Calculated properties

Compound & Space group & Case & Theory & Remark & Calculated VBM–CBM gap [eV] & lab value \\
\hline
CaMgGe(110) & F-43m & 4.8 Å thick & r²SCAN & - & 0.8 & - \\
PbGeF4 & P21 & - & LDA & - & 3.7 & - \\
zinc-blende ZnSe & F-43m & (110) surface, 10.1 Å film & HSE06@PBE & - & 2.6 & bulk ZnSe (zincblende, F-43m): band gap = 2.7 eV (298 K) \\
W$_{2}$Mo(010) & Cmmm & 9.5 Å thick & PBE & - & 0.0 & - \\
ordered ThSe$_{0.5}$S$_{2.5}$ & Pm & freestanding sheet, 2-layer-thick film & r²SCAN+D3(BJ) & - & 1.9 & - \\
ordered ZrGe$_{0.5}$Si$_{1.5}$(001) & C2/m & 22.3 Å thick & PBE & - & 0.0 & - \\
CoTe$_{2}$(010) & Pnnm & 18.6 Å thick & PBE & - & 0.0 & bulk CoTe2 (Pnnm): band gap = 0 eV (a metal, no gap) \\
GaInO$_{3}$(11-20) & R3c & 10.5 Å thick & PBEsol & - & 1.4 & bulk GaInO3 (β-Ga2O3 type, C2/m): band gap = 3.3 eV (approximate) \\
ZrSnS4 & P2/m & - & HSE06 & - & 0.5 & - \\
PtNiGeSi(100) & Pmn2$_{1}$ & 7.1 Å thick & WC & - & 0.0 & - \\
VCr3O4Br4 & - & sheet & PBE+rVV10L+U & - & 1.4 & - \\
2H-SnS2 & P-3m1 & sheet, 1 layer & LDA & - & 1.3 & SnS2 (P-3m1): band gap = 2.27 eV (monolayer) \\
ordered In$_{0.75}$Al$_{0.125}$Ga$_{0.125}$Se & P-42m & - & PBEsol & - & 0.0 & - \\
TiVO4 & I-4m2 & (100) surface, 7.5 Å film & LDA & - & 0.0 & - \\
ordered Hf$_{0.5}$Zr$_{0.5}$O$_{2}$ & P-4m2 & - & LDA & - & 4.2 & - \\
Sn2SSe3 & Pm & sheet, 1 layer & PBE+D3(BJ) & - & 0.8 & - \\
tetragonal GeO$_{2}$(100) & - & 6.6 Å thick & HSE06@PBE & - & 4.2 & bulk GeO2 (rutile, P42/mnm): band gap = 4.6 eV \\
zinc-blende FeN(110) & - & 5.9 Å thick & PBEsol & doubtful: the gap is so narrow that the bands may be crossed or inverted & 0.1 & - \\
Pa2SO3 & Pn-3m & - & HSE06 & - & 0.0 & - \\
Cs$_{6}$InAs$_{3}$ & P2$_{1}$/m & - & HSE06@PBE & - & 1.2 & - \\
IrPtSi2 & Pmn21 & (100) surface, 5.3 Å film & LDA & - & 0.0 & - \\
Hf$_{3}$S$_{4}$Se$_{2}$ & Cm & freestanding sheet, number of layers: 1 & HSE06@PBE & - & 1.7 & - \\
Ir$_{2}$SbAsS$_{2}$ & P2$_{1}$ & - & PBE0@PBE & - & 2.7 & - \\
W$_{2}$MoGe$_{3}$Si$_{3}$(010) & Cm & 9.3 Å thick & PBEsol & - & 0.0 & - \\
ordered Sn$_{0.5}$Ge$_{0.5}$O$_{2}$ & P2$_{1}$/c & - & HSE06@PBE & - & 2.5 & - \\
Bi$_{2}$O$_{2}$Se(101) & I4/mmm & 11.1 Å thick & HSE06@PBE & - & 2.1 & - \\
Co$_{5}$Ni & P2/m & - & PBEsol & - & 0.0 & - \\
Hf$_{2}$ZrS$_{4}$Te$_{2}$ & C2/m & - & HSE06@PBE & - & 0.8 & - \\
ScAlSb2 & R3m & - & HSE06 & - & 1.5 & - \\
ordered CaHf$_{0.5}$Zr$_{0.5}$S$_{3}$ & Pmc2$_{1}$ & - & r²SCAN & - & 0.8 & - \\
GeBi2Te4 & R-3m & - & r²SCAN+rVV10 & - & 0.8 & band gap = 0.23 eV \\
Cd$_{8}$Zn$_{4}$Se$_{3}$S$_{5}$Te$_{4}$ & P1 & - & revPBE+D3(BJ) & - & 0.9 & - \\